1. K2AsH [Cmcm, #63]: DFT-HSE06 theoretical band gap E_g 1.9 eV
2. LaPtGe [I41md, #109]: DFT-PBEsol electron-phonon resistivity at 300 K 134 uOhm cm
3. EuCr2Si2B [P4/mmm, #123]: DFT-PBE net spin moment 1.0 μB per atom
4. Mn2S3O12 [P212121, #19]: a learned potential, at 300 K with vibrations, on a structure that the potential relaxed and DFT didn't finite-temperature volume V at room temperature (MLIP, vibrations included) 13.10 Å³ per atom
5. Li2HfTeO6 [R3, #146]: DFT-r2SCAN electronic dielectric permittivity ε_el (r2SCAN meta-GGA) 3.83
6. ordered SnSe0.5S0.5 [P21/m, #11]: r2SCAN+rVV10 volume per atom 26 Å³ per atom
7. ordered Cs0.5Li0.5I [P4/nmm, #129]: DFT-HSE06 net spin moment 0.0 μB per atom
8. BiFeO4 [P21212, #18]: r2SCAN+U net spin moment 0.0 μB per atom
9. KCuTe [P63/mmc, #194]: DFT-PBE theoretical density 4.29 g/cc, atomisation energy per atom 2.87 eV atom⁻¹
10. NaCoF3 [P21/c, #14]: r2SCAN+U max. atomic moment 2.64 μ_B, saturation magnetisation μ_0M_s 0.00 T, energy gain of the FM state over the most stable alternative spin configuration -31 meV per magnetic atom [experiment: NaCoF3 (Pnma): ordered moment = 2.89 μB (for Co, at 4 K, by neutron diffraction, on a powder)]
11. Y5ScO9 [Cm, #8]: DFT-r2SCAN volume per atom 13 Å³ per atom
12. Mo5Ge3 [I4/mcm, #140]: DFT-r2SCAN bulk modulus B_0 231 GPa
13. BeSbO2F [P21, #4]: rev-vdW-DF2 theoretical density 4.68 g/cc, energy relative to competing phases 123 meV atom⁻¹
14. K3Co2O3(PO4) [P1, #1]: DFT-PBE volume per atom 17 Å³ per atom
15. Cs3Sc2Cl9 [P-3m1]: r2SCAN+rVV10 volume per atom 29 Å³ per atom [experiment: Cs3Sc2Cl9 (R-3c): volume = 30.13 Å³/atom (diffraction)]
16. Na3WO3F3 [R3, #146]: r2SCAN+rVV10 G 29 GPa, Young's modulus 73 GPa
17. MnWBr5 [C2/m, #12]: r2SCAN+U+rVV10 formation energy -0.8 eV atom⁻¹
18. α-Ga2O3 [R-3c]: an optimally tuned hybrid (PBE-based) SR exact-exchange weight from optimal tuning 25.3 %, Wannier spread Ω of the orbital used for tuning 1.07 Å²
19. La2RhSi3 [Fmmm]: DFT-r2SCAN theoretical band gap E_g 0.0 eV
20. NbSBr [Imm2]: DD-r2SCANH with spin-orbit coupling theoretical band gap E_g 0.9 eV
21. RbBi2BrF6 [P-3m1]: DD-r2SCANH with spin-orbit coupling theoretical band gap E_g 5.4 eV
22. MnO [R-3m]: DFT-PBE theoretical density 5.41 g/cc, energy relative to competing phases 155 meV atom⁻¹, atomisation energy per atom 4.77 eV atom⁻¹ [experiment: MnO (rock salt, Fm-3m): density = 5.365 g/cm³ (298 K, X-ray); MnO (rock-salt, Fm-3m): cohesive energy = 4.75 eV per atom]
23. lithium manganese oxide [Pmc21, #26]: r2SCAN+U formation energy -2.0 eV atom⁻¹ [experiment: LiMn2O4 (Fd-3m): formation enthalpy = -1381 kJ/mol (298 K)]
24. KBaW2O3N3 [Cmc21]: DFT-r2SCAN net spin moment 0.0 μB per atom
25. BeBN [Cmcm, #63]: DFT-r2SCAN theoretical density 2.26 g/cc, energy relative to competing phases 287 meV atom⁻¹, atomisation energy per atom 5.62 eV atom⁻¹, DOS(E_F) 0.12 per eV per atom
26. Ba9P4Br6 [C2/m, #12]: DFT-r2SCAN net spin moment 0.0 μB per atom
27. Ca4MnS5 [P4/nmm, #129]: DFT-r2SCAN theoretical density 2.71 g/cc, atomisation energy per atom 4.77 eV atom⁻¹
28. LuW5B4 [Pmmn, #59], no spin: DFT-r2SCAN theoretical density 15.68 g/cc, atomisation energy per atom 7.28 eV atom⁻¹, DOS(E_F) 0.25 per eV per atom
29. rubidium auride [Fm-3m, #225]: DFT-r2SCAN formation energy -0.2 eV atom⁻¹
30. La2Au2InBi [I-42d, #122]: DFT-PBE formation energy -0.8 eV atom⁻¹
31. Fr2LiOs(CN)6 [Fm-3m, #225]: DFT-HSE06 theoretical band gap E_g 0.9 eV
32. ZrCo4Cu [F-43m, #216]: DFT-r2SCAN net spin moment 0.9 μB per atom